## InAlPAs in P3m1
HSE06@PBE results
theoretical smallest direct gap: 1.587 eV

## PtNiGe2 in Pmn21
DFT-PBEsol results
formation energy: -0.4 eV per atom

## C40 CrSi2 in P6222, (0001)-oriented surface, 6.3 Å film
DFT-r2SCAN results
work function: 4.2 eV
observed: CrSi2 (C40, P6222): work function = 3.9 eV

## 3C-SiC in F-43m, (110) surface, 9.2 Å film, hydrogen-capped
PBE0@PBE results
theoretical band gap: 3.6 eV
observed: bulk SiC (3C, F-43m): band gap = 2.2 eV (298 K)

## alpha-SnS, ultrathin sheet, 2 layers
HSE06@PBE results
remark: doubtful
theoretical band gap: 1.7 eV
observed: SnS (orthorhombic monolayer, Pnma): optical gap = 1.4 eV (monolayer, UV-visible absorption)

## GaAl2N3, (010)-oriented slab, about 14 Å thick ({110} on the underlying cubic axes), with Sc for the outermost Al
DFT-PBE results
theoretical smallest direct gap: 1.500 eV

## Rh in Fm-3m, (311)-oriented surface, 11.4 Å film
LDA (VWN) results
density of states within about 0.2 eV of the Fermi level: 1.550 states/eV per atom

## WTa2Al9 in Fmmm
EAM (force field) results
volume: 17 Å³ per atom

## ScCuS2 in P3m1, (11-20)-oriented surface, 3.8 Å film
DFT-PBE results
ionization potential: 5.3 eV

## Zr2Nb3SiCN3 in Cm
DFT-r2SCAN results
remark: doubtful: it includes the strain energy of another functional's geometry
formation energy: -0.9 eV per atom

## Li2Ga2TaVS8 in C2/m
MACE-MPA-0 (machine-learned potential) results
volume: 19 Å³ per atom

## Mg3HgSTe3 in P3m1, (11-20)-oriented surface, 4.5 Å film
PW91 results
electron affinity: 2.9 eV

## GaAl4P5 in R3m, (11-20) surface, 5.8 Å film
PBEsol+D3 results
ionization potential: 5.4 eV

## YSc2Al2GaN6 in C2
DFT-PBE results
hole mass (harmonic mean over directions): 0.441 m_e
energy of mixing from YSc4GaN6 and YAl4GaN6 in the C2 structure: 55.08 meV/atom

## Hf2Se3Te in P-3m1
DFT (LDA) results
remark: doubtful: it includes the strain energy of another functional's geometry
formation energy: -1.2 eV per atom

## CdSiN2 in R3m, (11-20)-oriented surface, 9.4 Å film
WC results
remark: doubtful: it includes the strain energy of another functional's geometry
surface energy: 0.5 J/m²

## BaCaSn2O6 in I-42m
MACE-MPA-0+D3(BJ) (machine-learned potential) results
formation energy: -2.5 eV per atom

## BaSrTi2O6 in P4/mmm
DFT-PBEsol results
volume: 12 Å³ per atom

## InScS3 in P63/mmc, (10-10)-oriented surface, 10.8 Å film
DFT-PBE results
electron affinity: 4.8 eV

## S-phase MgCuAl2, neutral interstitial hydrogen atom (H_i), 32-atom cell
DFT-r2SCAN results
largest shift of a host atom: 0.155 Å

## In2GaAl3P6 in Cm
DFT-PBEsol results
mean electronic relative permittivity: 9.520
long-wavelength refractive index (mean over directions): 3.086

## PbSi3 in R3m, phosphorus-on-silicon substitution (P_Si) (next to 3 Pb and 1 Si), 1 in 21
DFT-PBE results
remark: doubtful
density of states within about 0.4 eV of the Fermi level: 0.185 states/eV per atom

## γ''-FeN, (110)-oriented surface, 10.3 Å film
RPBE results
remark: doubtful
density of states within about 0.2 eV of the Fermi level: 0.710 states/eV per atom

## MnSiSb2 in P3m1, (11-20)-oriented surface, 4.0 Å film
MACE-MPA-0 (machine-learned potential) results
surface energy: 0.3 J/m²